| formula | space group | system | theory | remark | result | experiment |
|---|---|---|---|---|---|---|
| InSbSeTe2 | - | 2D form, at the lattice parameters of BiSbSeTe2 | DFT (LDA) | - | calculated band gap 0.51 eV | - |
| InFeNP | Pmm2, no. 25 | biaxially strained by -1.5% in the (001) plane | DFT-r2SCAN | - | N(E) within ~0.2 eV of E_F 0.410 states/eV per atom | - |
| Al4As3Sb | R3m | at 4 GPa | GFN1-xTB (tight binding) | without LO-TO splitting | highest optical phonon frequency at Γ 444 cm⁻¹ | - |
| hafnium diselenide (HfSe2) | - | 2D form | PW91 | - | enthalpy of formation -1.39 eV/atom | - |
| Li2AuSn | F-43m, no. 216 | - | SCAN | - | N(E) within ~0.2 eV of E_F 0.236 states/eV per atom; average Fermi velocity 11.06 10⁵ m/s | - |
| In2AlAsSb2 | F222 | +3% biaxial strain in the (001) plane | DFT-PBEsol | - | cell volume per atom 24.9 A^3/atom | - |
| ordered Cd0.5Zn0.5S | P3m1, no. 156 | biaxially strained by -3% in the (11-20) plane | DFT-PBEsol | - | cell volume per atom 21.3 A^3/atom | - |
| W4S5Se3 | P3m1 | -3% biaxial strain in the (0001) plane | DFT (LDA) | - | hole effective mass m_h* harmonically averaged over directions 1.430 m_0 | - |
| Sr2ZrSnO6 | C2/m | - | r2SCAN+rVV10 | doubtful | hole effective mass m_h* harmonically averaged over directions 2.086 m_0 | - |
| Ta2O5 | I4/mmm | - | TPSS | doubtful: it includes the strain energy of another functional's geometry | enthalpy of formation -2.69 eV/atom | Ta2O5 (β): formation enthalpy = -489 kcal/mol (powder, 298.15 K, combustion bomb calorimetry) |
| Nb3Mo3C4 | P4mm, no. 99 | at 7.5 GPa | DFT (LDA) | - | calculated band gap 0.00 eV | - |
| gallium nitride (GaN) | - | 2D form | DFT-PBE | - | cell parameter a 3.211 Å; average nearest-neighbor distance 1.854 Å; distance between the outermost atomic planes 0.000 Å | - |
| SnGeN2 | Ima2 | -1.5% biaxial strain in the (001) plane | GLLB-SC | - | calculated E_g^dir 2.010 eV | - |
| TaSi5C6 | R3 | - | PET-OMAD-S (machine-learned potential) | - | cell volume per atom 11.0 A^3/atom | - |
| ordered GeS0.5Se0.5 | R-3m, no. 166 | at 0.5 GPa | DFT-PBE | - | cell volume per atom 21.1 A^3/atom | - |
| La2YLuO6 | Pm, no. 6 | - | B3LYP | - | calculated E_g^dir 5.763 eV | - |
| NaMgP | P6_3mc, no. 186 | biaxially strained by +2.25% in the (0001) plane | HSE06@PBE | - | calculated band gap 1.68 eV | - |
| ordered VS0.5Se1.5 | P3m1, no. 156 | biaxially strained by -1% in the (0001) plane | PBE+D3(BJ) | - | perpendicular strain ε_⊥ along the (0001) normal 0.673 % | - |
| Ga2AlP3 | P3m1, no. 156 | under uniaxial strain of +2% in the [0001] direction, other dimensions fixed | GW (G0W0@PBE) | - | calculated band gap 2.16 eV | - |
| Ga3PAsSb | P3m1, no. 156 | biaxially strained by +1.5% in the (0001) plane | DFT-PBEsol | - | cell parameter a 4.118 Å; unit-cell parameter c 9.897 Å; ρ_calc 4.990 g/cm^3; average nearest-neighbor distance 2.443 Å; minimum distance from Ga to its nearest neighbors 2.364 Å; first-shell Ga bond distance (max.) 2.645 Å | - |
| NbMo2WS8 | P-6m2, no. 187 | - | PBE+D3(BJ) | - | ρ_calc 5.696 g/cm^3; average nearest-neighbor distance 2.417 Å; cell parameter a 3.187 Å; unit-cell parameter c 24.03 Å; average distance from the W site to its 6 nearest neighbors 2.414 Å | - |
| AuAgZn2 | Fm-3m, no. 225 | - | DFT-r2SCAN | doubtful: it includes the strain energy of another functional's geometry | enthalpy of formation -0.15 eV/atom | - |
| orthorhombic germanium monosulfide | - | - | LDA (VWN) | - | calculated E_g^dir 1.059 eV | smallest direct gap = 1.6 eV (single crystal, room-temperature absorption) |
| Ta5CN4 | R-3m, no. 166 | at 1.5 GPa | DFT-PBEsol | - | relative volume variation -0.438 % | - |
| Ba2PbSn3O9 | P4/mmm, no. 123 | - | DFT-PBE | doubtful | average nearest-neighbor distance 2.244 Å; unit-cell parameter c 12.46 Å; average distance from the Sn site to its 6 nearest neighbors 2.077 Å | - |
| SbAsNb2O8 | P1 | - | PET-OMat-S (machine-learned potential) | without LO-TO splitting | highest optical phonon frequency at Γ 763 cm⁻¹ | - |
| Bi3Sb | Pm | +1.5% uniaxial strain along [001] | PBE+D3 | - | E_strain 1.154 meV/atom; σ (uniaxial, tension positive) 0.699 GPa | - |
| VPtS2Se2 | P-3m1 | +1.6% biaxial strain in the (0001) plane, other dimensions held | PBE+D3(BJ) | - | average nearest-neighbor distance 2.453 Å; minimum distance from V to its nearest neighbors 2.429 Å; first-shell V bond distance (max.) 2.526 Å | - |
| MgGe2TeO6 | Fm-3m, no. 225 | - | DFT-r2SCAN | without LO-TO splitting | highest optical phonon frequency at Γ 849 cm⁻¹ | - |
| SnGeO2 | P4/nmm | -3% biaxial strain in the (001) plane | r2SCAN+rVV10 | - | perpendicular strain ε_⊥ along the (001) normal 1.695 % | - |
| CuAuSn | I4/mmm, no. 139 | -4.5% (110) biaxial strain, out-of-plane dimension fixed | PET-MAD-S 1.6 (machine-learned potential) | - | E_strain 61.28 meV/atom; half-trace of the in-plane stress tensor (compression negative) -13.91 GPa | - |
| InAsS4 | - | 2D form, in-plane ε_xx = ε_yy = +4% | DFT-PBEsol | doubtful: the average over energy may be far from the value at the Fermi level itself, and can even change the other way | N(E) within ~0.2 eV of E_F 0.468 states/eV per atom | - |